vdW-DF3-opt1 gives CuInSn (R3̄m, rhombohedral) a density of states within about 0.2 eV of the Fermi level of 0.390 states/eV per atom. r2SCAN gives TlIrTe₂ (P3̄m1, trigonal) (on the lattice of KIrTe2) a density of states within about 0.2 eV of the Fermi level of 0.193 states/eV per atom and a mean Fermi velocity of 4.023 10⁵ m/s. HSEsol predicts that LaIrZn (P6̄m2, hexagonal) has a density of states within about 0.2 eV of the Fermi level of 0.385 states/eV per atom, a mean Fermi velocity of 5.069 10⁵ m/s, an elastic constant C11 of 138.4 GPa, an elastic constant C12 of 156.2 GPa, an elastic constant C13 of 67.55 GPa and an elastic constant C33 of 115.3 GPa. HSE06 gives CoNiGeSi₃ (R3m, rhombohedral) (+1.6% uniaxial strain along [0001], other dimensions held) a density of states within about 0.2 eV of the Fermi level of 0.162 states/eV per atom, an energy relative to the unstrained cell of 2.576 meV/atom and a uniaxial stress, positive in tension of 4.043 GPa. MGGAC gives YZn₂Al₃ (P6/mmm, hexagonal) a density of states within about 0.2 eV of the Fermi level of 0.385 states/eV per atom. Measurements on MnTe2 (Pa-3) find an ordered moment of 4.28 μB (for Mn, 4 K, neutron diffraction). LDA (VWN) gives MnTe2 (P63/mmc) (remark: not the ground state) a density of states within about 0.2 eV of the Fermi level of 0.906 states/eV per atom, a spin polarisation near the Fermi level of -28.66 % and a largest spin moment on one atom of 3.202 μB. PBEsol predicts that ordered Ti₂Se₀.₅S₀.₅ (P6̄m2, hexagonal) (on the lattice of Hf4SeS) (remark: doubtful: the average over energy may be far from the value at the Fermi level itself, and can even change the other way) has a density of states within about 0.2 eV of the Fermi level of 0.939 states/eV per atom. r2SCAN predicts that Ga₅N₂AsSb₂ (R3m, rhombohedral) has a density of states within about 0.2 eV of the Fermi level of 0.140 states/eV per atom, an elastic constant C11 of 79.73 GPa, an elastic constant C12 of 81.56 GPa, an elastic constant C13 of 45.78 GPa, an elastic constant C33 of 162.4 GPa and an elastic constant C44 of 31.30 GPa. PBEsol gives TaNbWRu (P4mm, tetragonal) a density of states within about 0.2 eV of the Fermi level of 0.483 states/eV per atom, a mean Fermi velocity of 3.668 10⁵ m/s, a shear modulus (Hill average) of 102.2 GPa, a Young's modulus (Hill average) of 271.2 GPa, an elastic constant C11 of 421.9 GPa and an elastic constant C12 of 198.8 GPa. WC predicts that α-Ti (P63/mmc) (+3.6% shear strain between [0001] and [11-20]) has a density of states within about 0.2 eV of the Fermi level of 1.190 states/eV per atom and a mean Fermi velocity of 2.563 10⁵ m/s. PBEsol gives In₂CuO₄ (I4/mmm, tetragonal) a density of states within about 0.2 eV of the Fermi level of 0.207 states/eV per atom. HSE06 gives VWNbC3 (Imm2) a density of states within about 0.2 eV of the Fermi level of 0.404 states/eV per atom. optB88-vdW predicts that HfZr₂TiN₂ (Pm, monoclinic) has a density of states within about 0.2 eV of the Fermi level of 0.492 states/eV per atom. PBEsol predicts that CaZr₂Ir₂ (I4/mmm, tetragonal) (+1.5% biaxial strain in the (001) plane) has a density of states within about 0.2 eV of the Fermi level of 0.747 states/eV per atom, an energy relative to the unstrained cell of 4.702 meV/atom and a mean in-plane stress, positive in tension of 2.230 GPa. OFR2 gives Pd₂Ni (I4/mmm, tetragonal) (+3% uniaxial strain along [001]) a density of states within about 0.2 eV of the Fermi level of 1.242 states/eV per atom, a mean Fermi velocity of 3.225 10⁵ m/s, a spin polarisation near the Fermi level of -69.13 % and a largest spin moment on one atom of 0.913 μB. PBEsol gives cubic Ni₄N (+2.4% biaxial strain in the (001) plane) a density of states within about 0.2 eV of the Fermi level of 1.685 states/eV per atom, a spin polarisation near the Fermi level of -48.68 %, a largest spin moment on one atom of 0.675 μB, an energy relative to the unstrained cell of 15.02 meV/atom and a mean in-plane stress, positive in tension of 9.452 GPa.